Calculated properties

Formula	Space group	System	Theory	Atomic volume [Å^3/atom]	measured
alpha-elemental bismuth	-	-	PBE	36.8	volume 35.38 Å³/atom (diffraction)
AsTe	Fm$\bar{3}$m	(001) biaxial strain, ε = +1%	PBEsol	25.4	-
BiSbTe$_3$	R$\bar{3}$m	ε_[1$\bar{1}$00] = +1.5%, uniaxial	PET-OMAD-S+D3(BJ) (machine-learned potential)	30.7	-
Ga2AlN3	P3m1	at 6 GPa	PBE	11.0	-
GeBi$_2$Se$_2$Te$_2$	I$\bar{4}$m2	-	LDA	28.6	-
Al$_2$TiTa	I4/mmm	-	PBE	16.4	-
tetragonal BaTiO3	P4mm	+0.5% biaxial strain in the (001) plane	PET-OMAD-S (machine-learned potential)	12.8	unstrained BaTiO3 (P4mm): volume 12.86 Å³/atom (diffraction)
Co$_2$RuSi$_6$	P$\bar{3}$m1	(11$\bar{2}$0) biaxial strain, ε = -1%	MACE-MPA-0 (machine-learned potential)	13.6	-
Hg$_6$SeTe$_5$	P3m1	-	LDA	32.9	-
Cd$_3$SeTe$_2$	P3m1	-	PBEsol	32.2	-
Ge$_2$Ga$_2$Te$_5$	P$\bar{3}$m1	-	LDA	25.3	-
Pr3Ni3Pb4	I-43d	-	PBE	24.2	-